{"compound": "orthorhombic InN5Sc4", "space_group": "Immm, no. 71", "method": "PBE0", "bulk modulus [GPa]": 212}
{"compound": "tetragonal Mo2V", "space_group": "I4/mmm, no. 139", "method": "HISS", "cell volume per atom [A^3/atom]": 14.4}
{"compound": "monoclinic Cu2Lu2S5SeSr2", "space_group": "Cm, no. 8", "method": "WC", "calculated VBM–CBM gap [eV]": 1.17}
{"compound": "trigonal Sc3SeTe2", "space_group": "P-3m1, no. 164", "system": "ε_[0001] = -3%, uniaxial", "method": "rev-vdW-DF2", "cell volume per atom [A^3/atom]": 23.3}
{"compound": "chalcopyrite ZnSiAs2", "space_group": "I-42d", "method": "LDA", "calculated direct gap Eg,dir [eV]": 1.093, "lab value": "smallest direct gap 2.12 eV (300 K, reflectance spectra)"}
{"compound": "tetragonal IrLaSi", "space_group": "P4/nmm, no. 129", "method": "r²SCAN", "calculated direct gap Eg,dir [eV]": 0.449}
{"compound": "monoclinic HgMg2SeTe3Zn", "space_group": "Cm, no. 8", "method": "HSE06", "calculated VBM–CBM gap [eV]": 1.36}
{"compound": "rhombohedral AsCdGeP", "space_group": "R3m, no. 160", "method": "PBEsol", "D(E) averaged from about 0.2 eV below to about 0.2 eV above EF [states/eV per atom]": 0.197, "average Fermi velocity [10⁵ m/s]": 3.777, "Hill-averaged shear modulus GH [GPa]": 21.37, "aggregate Young's modulus Y (VRH) [GPa]": 57.41, "elastic stiffness c11 [GPa]": 91.13, "elastic stiffness c12 [GPa]": 58.08}
{"compound": "tetragonal CuIr2Ta", "space_group": "I4/mmm, no. 139", "system": "under biaxial strain of -1.6% in the (001) plane", "method": "HSE06", "cell volume per atom [A^3/atom]": 14.3}
{"compound": "trigonal IrLiTe2", "space_group": "P-3m1, no. 164", "method": "r²SCAN", "calculated direct gap Eg,dir [eV]": 0.684}
{"compound": "KAu2PSe4", "space_group": "I222", "method": "GW (G0W0 from r2SCAN)", "calculated direct gap Eg,dir [eV]": 2.503}
{"compound": "orthorhombic AlInSb2", "space_group": "Pmn2_1, no. 31", "method": "r²SCAN", "lowest optical phonon frequency at Γ (imaginary shown as negative) [cm-1]": 32.96, "lattice thermal conductivity (κxx + κyy + κzz)/3 at 300 K [W m-1 K-1]": 13.18, "mean κ_lat of the monoisotopic crystal at T = 300 K [W m-1 K-1]": 13.30}
{"compound": "WNbS2Se2", "space_group": "P-6m2", "method": "r2SCAN+D3(BJ)", "cell volume per atom [A^3/atom]": 19.9}
{"compound": "monoclinic Mn2V", "space_group": "C2/m, no. 12", "method": "r²SCAN", "remark": "doubtful", "cell volume per atom [A^3/atom]": 14.1}
{"compound": "Cs3TeO4Cl", "space_group": "P-43m", "method": "HSE06", "cell volume per atom [A^3/atom]": 30.9}
{"compound": "La3PSe2", "space_group": "C2/m", "method": "r2SCAN+D4", "calculated VBM–CBM gap [eV]": 0.00}
{"compound": "KAgZn3S3O", "space_group": "Cm", "method": "r²SCAN", "remark": "doubtful: the cell and its end members may not have kept one structure", "energy of mixing ΔE_mix (reference states: KAgZn3O4 and KAgZn3S4, both in space group Cm) [meV atom⁻¹]": 42.51}
{"compound": "tetragonal La3Li4LuO4", "space_group": "I4mm, no. 107", "method": "r²SCAN", "crystallographic density Dx [g/cm³]": 3.973, "mean NN distance [angstrom]": 2.504, "a-axis length [angstrom]": 5.745, "cell parameter along the c axis [angstrom]": 17.31, "mean Li-site bond distance (CN = 5) [angstrom]": 3.132}
{"compound": "rhombohedral In7P4Sb3", "space_group": "R3m, no. 160", "method": "PBEsol", "bulk modulus [GPa]": 53}
{"compound": "scrutinyite (lead(IV) oxide)", "system": "ε_[100] = +0.5%, uniaxial", "method": "r²SCAN", "remark": "without LO-TO splitting", "ω_max(Γ) [cm-1]": 622, "lab value": "unstrained PbO2 (P42/mnm): highest zone-centre phonon 653 cm⁻¹ (Raman)"}
{"compound": "tetragonal Au2S4SnZn", "space_group": "I-42m, no. 121", "system": "same cell size and shape as Ag2ZnSnS4", "method": "PBEsol", "remark": "without LO-TO splitting", "ω_max(Γ) [cm-1]": 314}
{"compound": "trigonal Cs2F6InLi", "space_group": "P-3m1, no. 164", "method": "DD-r2SCANH", "calculated VBM–CBM gap [eV]": 11.22}
{"compound": "CdSiAsP", "space_group": "I212121", "method": "PBEsol", "heat of formation [eV per atom]": -0.15}
{"compound": "trigonal MgS2Sn", "space_group": "P3m1, no. 156", "method": "BEEF-vdW", "heat of formation [eV per atom]": -0.96}